Computed values

In2Ga3As4Sb (space group R3m) by SCAN → theoretical energy gap 0.00 eV
LiCuHgSiS4 (space group I-4) by PBEsol → theoretical energy gap 0.96 eV
C17H10FN3O2 (space group #2), external pressure of 1.5 GPa by DD-r2SCANH → theoretical energy gap 3.98 eV
Fe2Si (space group #164), uniaxially strained by +0.8% along [0001] by HSE06 → theoretical energy gap 0.00 eV
NaMgAsI6 (space group #149) by HSE06 → theoretical energy gap 3.01 eV
ZrRu3N4 (space group #65) by optB86b-vdW → theoretical energy gap 0.00 eV
Mg2HgCdTe4 (space group #156) by HSE06 → theoretical energy gap 1.38 eV
Heusler TiCo2Sn (space group #225), biaxially strained by +3% in the (110) plane by PBEsol → theoretical energy gap 0.00 eV
Ta2MnS2Se4 (space group #156), FM ordering by rev-vdW-DF2 → theoretical energy gap 0.00 eV
Sr2In2S5 (space group #46) by PBEsol → theoretical energy gap 0.68 eV
Ta2PtAl3 (space group R-3m) by HSE06 → theoretical energy gap 0.00 eV
Ba2Ag2Te2Se (space group #12) by M08-SO → theoretical energy gap 3.39 eV
zincblende MgTe, external pressure of 4.5 GPa by MGGAC → theoretical energy gap 3.56 eV; vs lab value: MgTe (zincblende, F-43m) at ambient pressure: band gap = 3.4 eV (direct, low temperature)
LiCa2AlSe4 (space group I-4) by HSE06 → theoretical energy gap 3.82 eV
TiW2Al5 (space group #123), uniaxially strained by +1% along [110] by HSE06 → theoretical energy gap 0.00 eV
SiGe (space group P-6m2) by PBEsol → theoretical energy gap 0.35 eV; vs lab value: Si0.5Ge0.5 (alloy, amorphous): optical gap = 1.45 eV (film, hydrogenated a-Si,Ge:H, about 50 at.% Ge, glow discharge, Tauc plot)
SrCaZnP2 (space group Cmc21), -3% biaxial strain in the (001) plane by PBEsol0 → theoretical energy gap 2.20 eV
BaSrNH (space group #8) by HSE06@PBE → theoretical energy gap 2.85 eV
orthorhombic antiperovskite Ba3GeO, strained +2.4% in shear between [001] and [100] by evGW0@PBEsol → theoretical energy gap 0.42 eV; vs lab value: unstrained Ba3GeO (orthorhombic inverse perovskite, Pnma): band gap = 0.58 eV (ceramic, 300 K, diffuse reflectance)
C2H3CuClN (space group P21/m), on the lattice of C2H3AuClN by r2SCAN+D3(BJ) → theoretical energy gap 3.31 eV
Ag3LaGa2O6 (space group C2/m), +2% uniaxial strain along [100] by r2SCANh+SOC → theoretical energy gap 2.10 eV
NbPb2 (space group Fddd) by r2SCAN → theoretical energy gap 0.00 eV
PbMn2Cl6 (space group P-31m) by HSE06 → theoretical energy gap 4.26 eV
V2Fe3Pt3 (space group Pmmm) by BLYP (remark: doubtful) → theoretical energy gap 0.00 eV
KAgO2 (space group #47), biaxially strained by -1% in the (001) plane by HSE12 → theoretical energy gap 2.85 eV
rock-salt YSe (space group #225), uniaxially strained by +0.8% along [001] by HSE06 → theoretical energy gap 0.00 eV; vs lab value: unstrained YSe (Fm-3m): band gap = 0 eV (a metal, no gap)
Y3TaO7 (space group #63) by HSE06 → theoretical energy gap 5.07 eV
MgAgCd2Te4 (space group #40), keeping the MgAgZn2Te4 lattice by r2SCAN → theoretical energy gap 0.00 eV
W4CuAgGa2 (space group #6) by HSEsol → theoretical energy gap 0.00 eV
thortveitite (Sc2Si2O7) (space group #12), external pressure of 10 GPa by HSE06 → theoretical energy gap 6.62 eV
Ti2Co (space group #139), uniaxially strained by -1.2% along [110] by HSE03 → theoretical energy gap 0.00 eV; vs lab value: unstrained Ti2Co (Fd-3m): band gap = 0 eV (a metal, no gap)
C3H3IO2 (space group #64) by HSE06+D3(BJ) → theoretical energy gap 3.77 eV